We ran PBEsol on Zn3Sn3Se5Te in C2/m and found that its average volume per atom is 23.2 Å³ per atom. As measured, SmOCl (P4/nmm) has a volume of 17.76 Å³/atom (diffraction). When SmOCl in R-3m is calculated with PBEsol, the average volume per atom is 20.6 Å³ per atom. We ran PBEsol on magnesium silver zinc selenide (MgAgZn2Se4) in P1 and found that its average volume per atom is 24.0 Å³ per atom. When unstrained SiC (R3m) is measured, the volume is 10.33 Å³/atom (diffraction). When SiC in P-4m2 (-1% biaxial strain in the (001) plane) is calculated with GFN1-xTB (tight binding), the average volume per atom is 11.2 Å³ per atom. In experiments on unstrained CuCNS (Pbca), the volume is 16.53 Å³/atom (diffraction). When 3R β-CuCNS (+0.8% uniaxial strain along [11-20]) is calculated with MACE-MPA-0 (machine-learned potential), the average volume per atom is 18.0 Å³ per atom. When scandium cobalt arsenide (Sc2CoAs) in Amm2 (+2.4% biaxial strain in the (010) plane) is calculated with MACE-MPA-0 (machine-learned potential), the average volume per atom is 17.9 Å³ per atom. When NiSi (Pnma) is measured, the volume is 12.09 Å³/atom (diffraction). We ran PBEsol on nickel silicide (NiSi) in Pmmn and found that its average volume per atom is 11.4 Å³ per atom. When Mn3S2Te in P6_3mc is calculated with SevenNet-l3i5 (machine-learned potential), the average volume per atom is 24.8 Å³ per atom. When TiCo3Pd5 intermetallic in Imm2 is calculated with r²SCAN, the average volume per atom is 13.8 Å³ per atom. When Nb2Co3Al in P4/mmm is calculated with MACE-MPA-0 (machine-learned potential), the average volume per atom is 13.5 Å³ per atom. When calcium cerium palladium arsenide (CaCePd2As2) in Pmma (-1.6% uniaxial strain along [001]) is calculated with PBEsol, the average volume per atom is 20.2 Å³ per atom. We ran PET-OMat-S (machine-learned potential) on sodium holmium oxide (NaHoO2) in C2/m (P2/m order with 50% unlike pairs) and found that its average volume per atom is 14.0 Å³ per atom.